Calculated properties

At the r²SCAN level, Ga4P3As [Amm2, no. 38] shows a lowest optical phonon at the zone centre (negative if imaginary) of 72.79 cm⁻¹, a mean electronic relative permittivity of 9.817 and a long-wavelength refractive index (mean over directions) of 3.133.
According to GGA-PBEsol, Sn4Ge2Se3Te3 [P3m1, no. 156] (remark: doubtful: the gap is so narrow that the bands may be crossed or inverted) has a calculated band gap of 0.12 eV.
At the r²SCAN level, Ni3Au3Sn2 [Pm, no. 6] shows a volume of 15.8 Å³ per atom.
At the r²SCAN level, Ge2As2S2Te3 [Cm, no. 8] (remark: doubtful: the gap is so narrow that the bands may be inverted) shows a mean electron mass of 0.12 electron masses.
At the HSE level, a sheet of MnCdCl4 (on the lattice of MgCdCl4) shows a largest spin moment on one atom of 4.555 μB.
According to GGA-PBE, zinc-blende cadmium telluride [F-43m, no. 216] (under uniaxial strain of +1.6% in the [001] direction) has a volume of 36.0 Å³ per atom. When unstrained CdTe (F-43m) is measured, the volume is 34.01 Å³/atom (diffraction).
At the GGA-PBE level, B1 hafnium nitride shows a density of states within about 0.2 eV of the Fermi level of 0.301 states/eV per atom and a mean Fermi velocity of 10.98 10⁵ m/s.
At the GGA-PBEsol level, GdPd [Cmcm, no. 63] (under uniaxial strain of -1% in the [010] direction) shows a volume of 22.0 Å³ per atom. Experimentally, unstrained GdPd (Cmcm) has a volume of 22.41 Å³/atom (diffraction).
At the PBEsol+U level, Pb2TiO4 [I4/mmm, no. 139] shows a calculated smallest direct gap of 1.368 eV.
At the TPSS level, Sr2TiNbO6 [P4/mmm, no. 123] shows a density of states within about 0.2 eV of the Fermi level of 0.200 states/eV per atom.
At the PBE+D3(BJ) level, β-gallium nitride shows a volume of 11.7 Å³ per atom. Experiment gives GaN (P63mc) a volume of 11.52 Å³/atom (diffraction).
At the GGA-PBE level, Co3RhAl4 [Im-3m, no. 229] shows a volume of 12.1 Å³ per atom.